bond-order (force field) gives ZnTe in P6422 (-1.2% (11-20) biaxial strain) (remark: doubtful: it relaxed to a cell whose proportions differ from the given one's by over 8%) a mean atomic volume of 24.4 A^3/atom. When unstrained ZnTe (F-43m) is measured, the volume is 28.08 Å³/atom (diffraction).
HSEsol gives MgTi2O4 in Fd-3m a calculated bandgap energy of 0.00 eV.
hybrid DFT (HSE06) predicts that MgZn2N2 in P-3m1 has a calculated minimum direct band gap of 1.471 eV.
DFT-PBEsol predicts that Ba4GeP in P4/mmm ([110]–[001] shear strain: +1.8%) (remark: without LO-TO splitting) has a top zone-centre optical mode of 190 cm⁻¹.
M06-SX gives Mg4Bi2AsPO12 in Amm2 a calculated bandgap energy of 5.35 eV.
DFT (r2SCAN) gives Nb2Mn3Sn in R-3m a lowest zone-centre optic mode frequency (negative when imaginary) of 57.39 cm⁻¹.
MACE-MPA-0+D3(BJ) (machine-learned potential) gives ordered Cs0.5Li0.5Cl in P4/nmm a mean atomic volume of 28.1 A^3/atom.
DFT-PBEsol gives ordered Si0.5Sn0.5 in P-6m2 a mean atomic volume of 26.9 A^3/atom.
r²SCAN+D3(BJ) gives Se4I4Br3Cl in P1 an average electron effective mass of 1.14 mₑ.
MACE-MPA-0 (machine-learned potential) predicts that SnGe2SiTe8 in P-4 has a compression modulus of 14 GPa.
DD-r²SCANH predicts that HgZn2Te3 in Imm2 has a calculated bandgap energy of 1.41 eV.
DFT-PBEsol gives WCu in P-1 a density of states within about 0.4 eV of the Fermi energy of 0.631 states/eV per atom, a direction-averaged ωp of 5.121 eV and an orientationally averaged ρλ figure of merit of 9.912 10⁻¹⁶ Ω m².
DFT-PBEsol gives Cu3VS3Te in R3m (remark: without LO-TO splitting) a top zone-centre optical mode of 441 cm⁻¹.
DFT-PBEsol gives Al2TeSe4 in I4/m a static k value of 16.9.
DFT (r2SCAN) gives Ca4TeSF4 in C2/m (on the lattice of Ca4SeSF4) a lowest zone-centre optic mode frequency (negative when imaginary) of 95.03 cm⁻¹, an orientationally averaged electronic relative permittivity εr,∞ of 3.606 and a zero-frequency electronic refractive index (directional average) of 1.899.
DFT-PBEsol predicts that ordered NaBa0.5Sr0.5Bi in P-4m2 (remark: doubtful) has an orientationally averaged electronic relative permittivity εr,∞ of 7.977 and a zero-frequency electronic refractive index (directional average) of 2.824.